First-principles data

Q: What does r²SCAN+D3(BJ) give for Zn₂PtO₄ [Cmmm, #65]?
A: The low-frequency dielectric constant is 13.3.

Task: estimate the WC result for Ba₂Ca₂P₂O [I4/mmm, #139].
Answer: calculated bandgap 0.48 eV

Experimentally, unstrained Sr3PbO (Pm-3m) has a volume of 27.32 Å³/atom (diffraction).
Q: What does r2SCAN meta-GGA give for antiperovskite Sr₃PbO [Pm3̄m, #221] ((110)-plane biaxial strain: -1%)?
A: The volume is 27.2 Å³ per atom.

Task: estimate the vdW-DF-cx result for BaLa₂Ru [R3m, #160] (remark: doubtful).
Answer: Fermi-surface average of vF 2.549 10⁵ m/s

Task: estimate the GGA-PBEsol result for As₄O₇ [P1̄, #2].
Answer: me* 1.48 m_e

Task: estimate the r2SCAN meta-GGA result for ZnTiN₂ [I4̄2d, #122] (+4.5% equibiaxial strain in (001), other strain components zero).
Answer: E_strained − E_unstrained 49.05 meV atom⁻¹ and avg. in-plane stress (+ = tension) 13.37 GPa

Task: estimate the r2SCAN meta-GGA result for La₂AsSe [R3̄m, #166].
Answer: volume 29.2 Å³ per atom

Q: What does ωB97X give for FrYSe₂ [R3̄m, #166] (-0.8% [112̄0] uniaxial strain)?
A: The calculated direct band gap is 7.106 eV.

Q: What does GGA-PBEsol give for NaMgAsO₄ [I4̄, #82] (P = 20 GPa)?
A: The lowest optical phonon frequency at Γ (imaginary shown as negative) is 204.6 cm^-1.

Task: estimate the r²SCAN+D3(BJ) result for Mg2AuAlTe4 [I-42m].
Answer: calculated direct band gap 1.682 eV

Task: estimate the optB88-vdW result for InGaBSb₃ [Imm2, #44].
Answer: electronic DOS in a window of about ±0.2 eV centered on the Fermi energy 0.070 states/eV per atom

Q: What does EAM (force field) give for NiAg₅ [Cmmm, #65] ((001)-plane biaxial strain: +1.5%)?
A: The volume is 16.4 Å³ per atom.